Relaxed structures from a DFT study of interstitial N in SrBi2Ta2O9 (Cmc21)

They can include metastable forms and reference structures, such as a clean host or a free molecule. Learned potentials proposed many of the starting structures, and made any amorphous part.

A periodic cell (Bi36NO162Sr18Ta36, charge -2, atomic moments summing to 0.8 μB), relaxed in r2SCAN with forces of up to 0.11 eV/Å left:
253
Lattice="12.5713 8.3291 0 12.5713 -8.3291 0 0 0 -16.6749" pbc="T T T"
Bi 20.153 1.514 -16.483
Bi 7.543 -1.242 -16.366
Bi 17.658 4.307 -16.381
Bi 17.589 -1.222 -16.339
Bi 5.048 1.562 -16.333
Bi 7.556 4.357 -16.348
O 10.477 -2.708 -15.508
O 14.724 -2.687 -15.523
O 2.146 0.075 -15.531
O 23.046 0.072 -15.511
O 10.457 2.846 -15.53
O 14.704 2.854 -15.531
O 10.926 -5.51 -15.408
O 14.29 -5.492 -15.407
O 10.881 0.049 -15.412
O 14.272 0.06 -15.406
O 10.882 5.601 -15.416
O 14.3 5.598 -15.402
O 6.282 0.073 -15.15
O 18.867 2.853 -15.153
O 6.327 -2.706 -15.135
O 18.843 -2.699 -15.141
O 18.871 0.052 -15.143
O 6.321 2.861 -15.14
O 12.604 -7.193 -14.089
O 12.583 -1.634 -14.097
O 8.633 -1.004 -14.112
O 16.523 -0.997 -14.117
O 3.963 1.773 -14.132
O 21.226 1.791 -14.065
O 12.577 3.92 -14.101
O 16.534 4.541 -14.08
O 8.624 4.553 -14.135
Ta 10.481 -6.923 -14.022
Sr 12.592 -4.151 -13.992
Ta 10.477 -1.372 -14.016
Ta 14.675 -1.368 -14.017
Ta 2.108 1.397 -14.024
Sr 12.569 1.409 -13.996
Ta 10.477 4.191 -14.036
Ta 14.69 4.178 -14.024
Sr 12.571 6.945 -14.023
Bi 7.554 -4.365 -13.626
Bi 17.614 -4.354 -13.568
Bi 5.042 -1.588 -13.579
Bi 20.109 -1.562 -13.578
Bi 7.554 1.197 -13.561
Bi 17.637 1.215 -13.624
O 14.694 -2.857 -12.753
O 2.129 -0.081 -12.752
O 14.68 2.691 -12.754
O 10.469 -2.844 -12.731
O 23.051 -0.065 -12.734
O 10.466 2.708 -12.749
O 10.912 -5.601 -12.625
O 14.285 -5.61 -12.628
O 14.262 -0.056 -12.623
O 10.888 -0.049 -12.634
O 10.877 5.506 -12.632
O 14.257 5.493 -12.63
O 6.307 -2.887 -12.379
O 18.846 -2.865 -12.369
O 6.276 -0.102 -12.366
O 18.883 -0.076 -12.37
O 6.311 2.682 -12.361
O 18.856 2.682 -12.403
O 3.94 -1.785 -11.372
O 21.199 -1.768 -11.35
O 8.622 1.001 -11.366
O 8.637 -4.563 -11.338
O 16.527 -4.547 -11.347
O 12.585 -3.921 -11.311
O 16.521 1 -11.345
O 12.567 1.633 -11.306
Ta 14.665 6.925 -11.253
O 12.576 7.191 -11.313
Sr 12.578 -6.949 -11.218
Ta 10.477 -4.183 -11.244
Ta 14.676 -4.174 -11.241
Sr 12.561 -1.396 -11.202
Ta 10.475 1.371 -11.23
Ta 14.68 1.373 -11.246
Sr 12.561 4.147 -11.229
Ta 10.473 6.933 -11.247
Bi 7.539 -1.2 -10.79
Bi 17.596 -1.208 -10.797
Bi 5.034 1.584 -10.774
Bi 20.103 1.574 -10.841
Bi 7.542 4.348 -10.771
Bi 17.574 4.346 -10.842
O 10.468 -2.721 -9.951
O 14.692 -2.691 -9.981
O 2.122 0.073 -9.975
O 10.451 2.854 -9.964
O 14.688 2.859 -9.978
O 10.853 0.045 -9.853
O 14.263 0.062 -9.851
O 23.028 0.067 -9.95
O 10.882 5.607 -9.854
O 14.26 5.608 -9.854
O 10.885 -5.501 -9.832
O 14.274 -5.499 -9.849
O 18.781 2.827 -9.661
O 18.848 -2.664 -9.59
O 6.226 -2.639 -9.643
O 6.28 0.106 -9.582
O 18.875 0.098 -9.605
O 6.301 2.878 -9.574
O 8.612 -1.045 -8.554
O 16.522 -0.996 -8.617
O 3.958 1.764 -8.574
O 21.194 1.794 -8.553
O 8.621 4.554 -8.581
O 16.512 4.564 -8.586
O 12.575 -7.183 -8.525
Ta 10.457 -6.922 -8.458
Ta 14.678 -6.928 -8.473
O 12.581 -1.631 -8.536
Ta 14.679 -1.376 -8.466
O 12.569 3.919 -8.535
Ta 10.473 4.192 -8.457
Ta 14.672 4.178 -8.473
Sr 12.548 -4.156 -8.396
Ta 10.462 -1.426 -8.417
Sr 12.561 1.389 -8.448
Sr 12.563 6.951 -8.437
Bi 7.545 -4.245 -8.117
Bi 17.617 1.245 -8.085
Bi 17.58 -4.341 -7.95
Bi 20.108 -1.56 -8.013
Bi 5.007 -1.539 -8.031
Bi 7.536 1.221 -7.981
O 14.728 -2.849 -7.202
O 2.111 -0.082 -7.19
O 23.029 -0.076 -7.177
O 10.455 2.712 -7.187
O 14.699 2.696 -7.2
O 14.292 -5.612 -7.083
O 10.487 -2.84 -7.139
O 14.282 -0.055 -7.071
O 10.877 -0.041 -7.082
O 10.86 5.509 -7.067
O 14.26 5.494 -7.074
O 10.86 -5.644 -7.009
O 6.291 -2.834 -6.86
O 18.855 -0.08 -6.865
O 18.832 2.742 -6.907
O 18.849 -2.86 -6.8
O 6.259 -0.087 -6.808
O 6.302 2.689 -6.789
O 8.534 -4.416 -6.154
O 16.516 -4.555 -5.813
O 12.607 -3.902 -5.796
O 3.949 -1.804 -5.802
O 21.192 -1.771 -5.789
O 8.627 1.021 -5.8
O 12.571 1.638 -5.766
Sr 12.653 -7.005 -5.707
Ta 14.64 -4.172 -5.68
Sr 12.545 -1.422 -5.671
Ta 23.029 -1.369 -5.653
O 16.532 1.02 -5.746
Ta 10.481 1.376 -5.692
Ta 14.687 1.375 -5.694
Sr 12.561 4.16 -5.66
Ta 14.679 6.914 -5.684
O 12.565 7.168 -5.738
Ta 10.391 -4.311 -5.562
Bi 20.204 1.723 -5.426
Bi 7.536 -1.206 -5.247
Bi 17.648 -1.15 -5.239
Bi 5.001 1.585 -5.172
Bi 7.548 4.355 -5.209
Bi 17.649 4.369 -5.233
O 10.474 -2.746 -4.387
O 14.699 -2.698 -4.4
O 2.137 0.067 -4.419
O 22.977 0.095 -4.366
O 10.469 2.846 -4.408
O 14.678 2.854 -4.42
O 11.384 -5.547 -4.289
O 14.305 -5.506 -4.295
O 10.876 0.04 -4.306
O 14.264 0.056 -4.298
O 10.868 5.609 -4.288
O 14.275 5.602 -4.293
N 9.373 -5.476 -4.133
O 6.322 -2.66 -4.061
O 18.95 2.857 -4.056
O 18.857 -2.669 -4.02
O 6.289 0.11 -4.024
O 18.947 0.106 -4.026
O 6.303 2.887 -4.012
O 12.584 -1.616 -2.969
O 8.636 -0.988 -3.019
O 16.532 -0.956 -3.012
O 3.956 1.783 -3.022
O 12.58 3.921 -2.977
O 8.629 4.541 -3.014
O 16.538 4.528 -3.031
O 12.632 -7.234 -2.88
Ta 14.65 -6.94 -2.894
Ta 10.389 -6.803 -2.915
Ta 10.472 -1.384 -2.911
Ta 14.688 -1.355 -2.912
Sr 12.572 1.398 -2.888
Ta 10.475 4.177 -2.903
Ta 14.684 4.174 -2.911
Sr 12.557 6.96 -2.867
Sr 12.669 -4.105 -2.838
Bi 20.127 -1.524 -2.461
Bi 17.641 1.197 -2.51
Bi 7.726 -4.549 -2.425
Bi 17.607 -4.339 -2.432
Bi 5.08 -1.615 -2.423
Bi 7.556 1.21 -2.446
O 21.149 1.588 -2.162
O 10.454 -2.837 -1.603
O 14.726 -2.836 -1.628
O 2.19 -0.094 -1.625
O 23.115 -0.095 -1.622
O 10.46 2.691 -1.639
O 14.7 2.695 -1.639
O 14.318 -5.596 -1.499
O 10.978 -5.541 -1.527
O 10.881 -0.055 -1.521
O 14.272 -0.047 -1.515
O 10.879 5.48 -1.505
O 14.295 5.492 -1.516
O 6.348 -2.868 -1.204
O 18.859 -2.855 -1.248
O 6.293 -0.092 -1.245
O 18.858 -0.101 -1.24
O 6.311 2.686 -1.242
O 18.811 2.667 -1.204
O 8.677 -4.607 -0.167
O 16.557 -4.533 -0.207
O 12.612 -3.886 -0.169
O 3.978 -1.79 -0.214
O 21.199 -1.751 -0.224
Ta 23.05 -1.368 -0.165
O 8.631 1.004 -0.239
O 16.523 0.983 -0.224
O 12.577 1.635 -0.201
O 12.61 7.162 -0.176
Sr 12.587 -6.97 -0.134
Ta 10.517 -4.176 -0.113
Ta 14.706 -4.168 -0.112
Ta 2.134 -1.406 -0.127
Sr 12.581 -1.378 -0.1
Ta 10.476 1.373 -0.131
Ta 14.687 1.378 -0.129
Sr 12.581 4.167 -0.095

A periodic cell (Bi36NO162Sr18Ta36, atomic moments summing to 0.8 μB), relaxed in r2SCAN with forces of up to 0.18 eV/Å left:
253
Lattice="12.5713 8.3291 0 12.5713 -8.3291 0 0 0 -16.6749" pbc="T T T"
Bi 5.129 1.612 -16.416
Bi 7.552 -1.203 -16.301
Bi 17.613 -1.196 -16.311
Bi 20.106 1.579 -16.314
Bi 7.607 4.379 -16.325
Bi 17.606 4.354 -16.3
O 10.45 -2.696 -15.526
O 14.688 -2.713 -15.519
O 2.152 0.052 -15.483
O 23.011 0.07 -15.512
O 10.444 2.847 -15.518
O 14.68 2.846 -15.515
O 10.834 -5.498 -15.401
O 14.19 -5.506 -15.426
O 14.273 0.046 -15.403
O 10.873 0.053 -15.402
O 10.853 5.595 -15.412
O 14.267 5.598 -15.399
O 6.375 2.917 -15.172
O 6.321 -2.686 -15.114
O 18.891 -2.653 -15.113
O 6.284 0.12 -15.113
O 18.872 0.108 -15.112
O 18.842 2.875 -15.105
N 3.925 2.01 -14.295
O 12.547 -7.18 -14.149
O 12.569 -1.633 -14.094
O 8.626 -1.004 -14.12
O 16.526 -1.016 -14.109
O 21.173 1.752 -14.086
O 12.56 3.92 -14.092
O 16.515 4.548 -14.11
O 8.623 4.563 -14.115
Ta 14.553 -6.975 -13.991
Sr 12.558 -4.15 -13.999
Ta 10.477 -1.378 -14.013
Ta 14.675 -1.383 -14.016
Sr 12.574 1.395 -13.992
Ta 23.016 1.402 -14.011
Ta 10.468 4.17 -14.006
Ta 14.672 4.175 -14.006
Sr 12.534 6.919 -13.988
Bi 17.701 -4.242 -13.584
Bi 7.54 -4.328 -13.52
Bi 5.053 -1.537 -13.517
Bi 20.153 -1.52 -13.51
Bi 7.576 1.215 -13.529
Bi 17.604 1.221 -13.526
O 3.938 1.031 -13.362
O 10.457 -2.864 -12.748
O 14.673 -2.862 -12.745
O 1.777 -0.142 -12.686
O 23.052 -0.082 -12.733
O 10.448 2.69 -12.738
O 14.688 2.683 -12.746
O 10.888 -5.621 -12.624
O 14.245 -5.622 -12.626
O 10.876 -0.061 -12.62
O 14.268 -0.063 -12.624
O 10.855 5.495 -12.617
O 14.24 5.468 -12.604
O 6.307 2.688 -12.377
O 6.313 -2.869 -12.315
O 18.885 -2.837 -12.322
O 6.328 -0.107 -12.321
O 18.882 -0.075 -12.331
O 18.834 2.696 -12.323
O 16.523 -4.56 -11.38
O 3.924 -1.719 -11.391
O 8.632 -4.56 -11.34
O 12.569 -3.928 -11.303
O 21.176 -1.765 -11.33
O 8.629 1 -11.329
O 16.521 0.998 -11.333
O 12.571 1.632 -11.307
Sr 12.56 -6.99 -11.188
Ta 10.483 -4.182 -11.232
Ta 14.684 -4.187 -11.242
Sr 12.577 -1.409 -11.215
Ta 10.477 1.37 -11.226
Ta 14.671 1.371 -11.235
Sr 12.55 4.159 -11.188
Ta 10.469 6.928 -11.209
Ta 14.641 6.918 -11.232
O 12.506 7.108 -11.17
Bi 5.056 1.57 -10.776
Bi 7.563 -1.219 -10.74
Bi 17.611 -1.199 -10.743
Bi 20.122 1.573 -10.745
Bi 17.611 4.333 -10.748
Bi 7.571 4.361 -10.722
O 10.454 -2.703 -9.964
O 14.699 -2.715 -9.963
O 22.978 0.088 -9.957
O 10.452 2.841 -9.95
O 14.684 2.838 -9.954
O 14.278 -5.514 -9.853
O 2.113 0.058 -9.947
O 10.87 -5.503 -9.838
O 10.882 0.044 -9.841
O 14.266 0.041 -9.848
O 10.79 5.582 -9.819
O 14.275 5.581 -9.833
O 6.294 -2.679 -9.552
O 6.314 2.878 -9.562
O 18.841 2.878 -9.557
O 18.848 -2.678 -9.546
O 6.289 0.087 -9.55
O 18.877 0.102 -9.546
O 16.523 -1.001 -8.561
O 12.563 -7.196 -8.53
O 12.579 -1.644 -8.528
Ta 10.48 -1.38 -8.45
Ta 14.674 -1.381 -8.457
O 8.633 -1.007 -8.533
Ta 2.108 1.394 -8.458
O 3.951 1.77 -8.541
O 21.187 1.789 -8.538
O 12.561 3.92 -8.517
Ta 14.676 4.173 -8.451
O 8.596 4.515 -8.513
O 16.525 4.537 -8.54
Ta 10.465 -6.928 -8.447
Sr 12.58 -4.165 -8.437
Sr 12.577 1.397 -8.427
Ta 10.454 4.166 -8.437
Sr 12.563 6.931 -8.436
Bi 7.543 -4.338 -7.963
Bi 17.606 -4.349 -7.979
Bi 5.032 -1.559 -7.973
Bi 20.11 -1.564 -7.958
Bi 7.546 1.209 -7.978
Bi 17.597 1.212 -7.963
O 10.462 -2.865 -7.186
O 14.694 -2.86 -7.184
O 2.112 -0.077 -7.171
O 23.021 -0.086 -7.181
O 10.453 2.677 -7.175
O 14.684 2.688 -7.178
O 10.877 -5.611 -7.058
O 14.264 -5.61 -7.069
O 10.887 -0.065 -7.057
O 14.275 -0.063 -7.063
O 14.269 5.492 -7.057
O 10.864 5.486 -7.049
O 6.298 -2.865 -6.772
O 18.834 -2.869 -6.767
O 6.273 -0.094 -6.777
O 18.869 -0.094 -6.77
O 6.302 2.678 -6.781
O 18.839 2.687 -6.774
O 8.623 -4.551 -5.774
O 16.522 -4.56 -5.778
O 3.949 -1.776 -5.773
O 21.19 -1.775 -5.764
O 8.626 0.988 -5.764
O 16.523 0.996 -5.772
Sr 12.575 -6.956 -5.654
Ta 10.473 -4.178 -5.677
Ta 14.673 -4.183 -5.678
O 12.574 -3.925 -5.744
Ta 10.474 1.366 -5.67
Ta 14.672 1.369 -5.67
O 12.577 1.627 -5.74
Ta 10.47 6.926 -5.671
Ta 14.672 6.925 -5.675
O 12.569 7.18 -5.744
Sr 12.581 -1.404 -5.648
Sr 12.574 4.149 -5.649
Bi 7.542 -1.219 -5.208
Bi 17.592 -1.207 -5.19
Bi 5.029 1.567 -5.201
Bi 20.108 1.57 -5.189
Bi 7.546 4.345 -5.204
Bi 17.596 4.346 -5.194
O 10.458 -2.699 -4.407
O 14.691 -2.707 -4.402
O 2.116 0.063 -4.388
O 23.022 0.074 -4.402
O 10.457 2.848 -4.399
O 14.694 2.848 -4.397
O 10.875 -5.502 -4.286
O 14.273 -5.51 -4.29
O 10.887 0.049 -4.28
O 14.273 0.045 -4.282
O 10.879 5.605 -4.28
O 14.267 5.6 -4.283
O 6.299 -2.682 -3.997
O 18.842 -2.687 -3.993
O 6.28 0.094 -4.007
O 18.867 0.092 -3.992
O 6.3 2.874 -4.014
O 18.835 2.869 -3.993
O 12.571 -7.187 -2.971
O 12.571 -1.64 -2.964
O 8.626 -0.992 -3.007
O 16.524 -1.011 -2.989
O 3.952 1.778 -2.99
O 21.19 1.768 -2.998
O 12.575 3.918 -2.965
O 8.627 4.556 -2.998
O 16.52 4.559 -2.994
Ta 10.469 -6.925 -2.902
Ta 14.676 -6.927 -2.895
Sr 12.573 -4.156 -2.874
Ta 10.476 -1.378 -2.897
Ta 14.675 -1.387 -2.886
Sr 12.579 1.396 -2.871
Ta 10.473 4.179 -2.897
Ta 14.672 4.178 -2.894
Sr 12.576 6.952 -2.874
Bi 7.578 1.198 -2.462
Bi 7.54 -4.333 -2.41
Bi 17.62 -4.308 -2.445
Bi 5.037 -1.561 -2.421
Bi 20.114 -1.546 -2.424
Bi 17.596 1.22 -2.414
O 10.434 -2.855 -1.633
O 14.684 -2.858 -1.619
O 2.112 -0.068 -1.603
O 23.044 -0.073 -1.623
O 10.46 2.7 -1.623
O 14.693 2.698 -1.621
O 10.864 -5.605 -1.51
O 14.255 -5.604 -1.518
O 10.878 -0.057 -1.507
O 14.27 -0.055 -1.505
O 10.878 5.5 -1.504
O 14.266 5.5 -1.501
O 6.353 2.718 -1.272
O 6.304 -2.856 -1.219
O 18.849 -2.852 -1.218
O 6.291 -0.073 -1.236
O 18.876 -0.078 -1.217
O 18.834 2.692 -1.216
O 16.515 -4.578 -0.233
O 8.611 -4.544 -0.23
O 12.553 -3.911 -0.207
O 3.953 -1.778 -0.226
O 21.193 -1.739 -0.235
O 8.625 1.004 -0.238
O 16.522 0.998 -0.216
O 12.573 1.629 -0.189
O 12.575 7.19 -0.169
Sr 12.548 -6.945 -0.119
Ta 10.465 -4.173 -0.121
Ta 14.662 -4.204 -0.104
Sr 12.575 -1.401 -0.097
Ta 10.471 1.373 -0.118
Ta 14.673 1.374 -0.115
Sr 12.57 4.15 -0.093
Ta 10.475 6.933 -0.12
Ta 14.679 6.922 -0.111

A periodic cell (Bi36NO162Sr18Ta36, charge +2, atomic moments summing to 0.8 μB), relaxed in r2SCAN with forces of up to 0.15 eV/Å left:
253
Lattice="12.5713 8.3291 0 12.5713 -8.3291 0 0 0 -16.6749" pbc="T T T"
Bi 7.539 -1.183 -16.389
Bi 4.995 1.586 -16.41
Bi 20.119 1.584 -16.352
Bi 17.582 -1.182 -16.327
Bi 7.55 4.365 -16.329
Bi 17.601 4.354 -16.337
O 10.445 -2.691 -15.537
O 14.678 -2.691 -15.526
O 2.088 0.071 -15.511
O 23.001 0.078 -15.524
O 10.48 2.842 -15.518
O 14.682 2.849 -15.523
O 10.858 -5.492 -15.416
O 14.246 -5.497 -15.404
O 10.883 0.058 -15.415
O 14.281 0.055 -15.41
O 10.851 5.598 -15.403
O 14.253 5.595 -15.399
O 6.299 -2.659 -15.151
O 6.26 0.119 -15.189
O 6.29 2.853 -15.152
O 18.832 -2.683 -15.131
O 18.882 0.094 -15.13
O 18.837 2.873 -15.141
O 8.615 -0.989 -14.156
O 12.542 -7.184 -14.086
O 12.571 -1.614 -14.076
O 16.527 -0.991 -14.128
O 3.936 1.782 -14.126
O 21.176 1.802 -14.126
O 12.573 3.916 -14.068
O 8.607 4.524 -14.127
O 16.521 4.559 -14.134
Ta 10.458 -6.93 -14.019
Ta 14.665 -6.925 -14.023
Sr 12.553 -4.147 -13.999
Ta 10.455 -1.377 -14.044
Ta 14.674 -1.366 -14.018
Sr 12.579 1.395 -14.021
Ta 10.461 4.175 -14.023
Ta 14.67 4.168 -14.018
Sr 12.559 6.947 -13.993
Bi 7.486 1.239 -13.697
Bi 7.558 -4.375 -13.589
Bi 17.573 -4.337 -13.598
Bi 4.996 -1.569 -13.637
Bi 20.102 -1.536 -13.593
Bi 17.603 1.213 -13.57
O 10.443 -2.843 -12.756
O 14.699 -2.847 -12.749
O 2.096 -0.063 -12.736
O 22.987 -0.075 -12.743
O 10.44 2.705 -12.73
O 14.721 2.701 -12.739
O 10.853 -5.603 -12.634
O 14.255 -5.603 -12.636
O 10.841 -0.046 -12.626
O 14.284 -0.044 -12.627
O 10.855 5.494 -12.632
O 14.273 5.501 -12.634
O 6.292 -0.117 -12.466
O 6.257 -2.877 -12.397
O 18.834 -2.858 -12.384
O 18.882 -0.082 -12.369
O 6.273 2.667 -12.432
O 18.835 2.705 -12.353
O 16.516 -4.574 -11.35
O 8.608 -4.51 -11.348
Ta 10.467 -4.182 -11.252
Ta 14.664 -4.186 -11.256
O 12.571 -3.927 -11.34
O 3.947 -1.763 -11.349
O 21.183 -1.801 -11.335
O 16.544 0.989 -11.339
Ta 10.542 1.375 -11.261
O 12.599 1.646 -11.327
O 12.543 7.179 -11.328
Sr 12.563 -6.956 -11.227
Sr 12.587 -1.412 -11.242
Ta 14.699 1.376 -11.236
Sr 12.574 4.168 -11.229
Ta 10.474 6.922 -11.239
Ta 14.679 6.921 -11.249
O 8.656 1.041 -11.109
Bi 7.51 -1.364 -10.991
Bi 5.006 1.54 -10.898
Bi 17.599 4.277 -10.861
Bi 7.574 4.408 -10.894
Bi 17.607 -1.189 -10.795
Bi 20.12 1.562 -10.752
O 10.506 -2.708 -9.974
O 14.66 -2.709 -9.97
O 2.087 0.057 -9.957
O 23.003 0.066 -9.964
O 14.745 2.857 -9.96
O 10.859 -5.503 -9.864
O 14.25 -5.507 -9.865
O 14.275 0.049 -9.854
O 10.529 2.829 -9.933
O 14.248 5.603 -9.863
O 6.365 0.083 -9.787
O 10.956 0.054 -9.845
O 10.888 5.592 -9.848
O 6.285 -2.704 -9.677
O 6.333 2.825 -9.721
O 18.83 -2.742 -9.595
O 18.895 0.069 -9.576
O 18.825 2.864 -9.581
Bi 7.95 1.216 -8.855
O 8.659 -0.964 -8.735
O 16.547 -1.03 -8.592
O 3.956 1.778 -8.648
O 21.191 1.792 -8.58
O 8.635 4.516 -8.612
O 16.518 4.688 -8.563
O 12.549 -7.18 -8.54
Ta 10.48 -6.934 -8.468
Sr 12.575 -4.164 -8.456
O 12.571 -1.622 -8.476
Ta 10.505 -1.386 -8.485
Ta 14.701 -1.379 -8.473
Ta 2.126 1.408 -8.484
O 12.625 3.908 -8.502
Ta 10.465 4.173 -8.452
Ta 14.642 4.182 -8.457
Sr 12.581 1.385 -8.417
Sr 12.578 6.966 -8.445
Bi 17.67 -4.333 -8.165
Bi 4.974 -1.728 -8.112
Bi 7.559 -4.362 -7.997
Bi 20.12 -1.615 -7.973
Bi 17.617 1.182 -7.967
O 10.442 -2.859 -7.205
O 14.735 -2.863 -7.199
O 23 -0.08 -7.184
O 2.102 -0.046 -7.172
O 10.436 2.705 -7.157
O 14.777 2.714 -7.19
O 10.873 -5.603 -7.079
O 14.273 -5.606 -7.093
O 14.321 -0.059 -7.086
O 10.776 -0.044 -7.058
O 6.614 0.351 -7.085
O 6.639 2.592 -7.103
O 10.902 5.5 -7.079
O 14.273 5.52 -7.068
O 6.304 -2.83 -6.859
O 18.859 -2.972 -6.84
O 18.892 -0.129 -6.784
O 18.852 2.68 -6.797
N 6.128 1.477 -6.57
O 16.553 -4.656 -5.839
O 8.619 -4.543 -5.798
O 12.609 -3.945 -5.751
O 21.203 -1.869 -5.788
O 3.964 -1.732 -5.84
O 16.542 0.97 -5.775
O 12.629 1.618 -5.801
Sr 12.581 -6.937 -5.68
Ta 10.464 -4.182 -5.7
Ta 14.699 -4.186 -5.707
Ta 2.115 -1.385 -5.681
Sr 12.595 -1.4 -5.692
Ta 10.45 1.368 -5.651
Ta 14.675 1.379 -5.681
Ta 10.481 6.924 -5.682
O 12.567 7.202 -5.731
Sr 12.585 4.149 -5.65
O 8.668 1.016 -5.356
Bi 17.573 -1.181 -5.183
Bi 20.104 1.569 -5.206
Bi 17.637 4.388 -5.204
Bi 7.625 -1.09 -5.096
Bi 7.544 4.359 -5.137
Bi 4.601 1.577 -4.862
O 10.489 -2.698 -4.435
O 14.73 -2.709 -4.427
O 2.168 0.074 -4.364
O 22.982 0.07 -4.409
O 14.69 2.846 -4.4
O 10.592 2.864 -4.395
O 10.854 -5.507 -4.301
O 14.349 -5.523 -4.289
O 11 0.038 -4.29
O 14.286 0.038 -4.297
O 10.885 5.607 -4.288
O 14.294 5.609 -4.297
O 6.343 -2.668 -3.992
O 18.847 -2.659 -3.995
O 6.171 0.083 -4.005
O 18.864 0.109 -3.999
O 6.151 2.855 -3.975
O 18.847 2.887 -4.016
O 8.647 -1.003 -3.117
O 12.556 -7.191 -3.01
O 12.584 -1.659 -2.955
O 16.541 -1.01 -3.009
O 21.166 1.77 -2.985
O 8.625 4.499 -3.043
O 16.547 4.552 -3.024
Sr 12.561 -4.156 -2.911
Ta 10.526 -1.368 -2.925
Ta 14.691 -1.383 -2.912
Sr 12.603 1.419 -2.878
Ta 23.004 1.402 -2.909
O 12.599 3.955 -2.932
Ta 10.488 4.175 -2.904
Ta 14.695 4.185 -2.902
Sr 12.57 6.926 -2.869
Ta 14.563 -6.937 -2.823
O 3.881 1.792 -2.707
Bi 7.447 1.323 -2.515
Bi 7.539 -4.311 -2.442
Bi 17.535 -4.245 -2.364
Bi 5.027 -1.555 -2.443
Bi 20.101 -1.513 -2.416
Bi 17.59 1.252 -2.422
O 10.439 -2.852 -1.652
O 14.709 -2.875 -1.647
O 2.03 -0.091 -1.594
O 23.031 -0.066 -1.625
O 10.468 2.706 -1.621
O 14.727 2.7 -1.635
O 10.88 -5.604 -1.524
O 14.156 -5.6 -1.479
O 10.851 -0.054 -1.518
O 14.296 -0.068 -1.518
O 10.851 5.504 -1.512
O 14.306 5.499 -1.5
O 6.257 -0.047 -1.268
O 6.306 -2.84 -1.235
O 18.834 -2.829 -1.218
O 18.872 -0.06 -1.233
O 6.278 2.744 -1.231
O 18.834 2.714 -1.236
O 16.488 -4.557 -0.228
O 8.614 -4.549 -0.227
O 12.558 -3.881 -0.185
O 21.176 -1.768 -0.224
O 3.953 -1.74 -0.188
O 8.611 1.026 -0.194
O 16.535 1.003 -0.222
O 12.596 1.62 -0.216
O 12.545 7.157 -0.172
Sr 12.527 -6.974 -0.062
Ta 10.462 -4.173 -0.14
Ta 14.624 -4.165 -0.113
Sr 12.57 -1.372 -0.1
Ta 10.451 1.376 -0.132
Ta 14.674 1.378 -0.13
Sr 12.565 4.151 -0.106
Ta 10.464 6.924 -0.121
Ta 14.67 6.911 -0.098
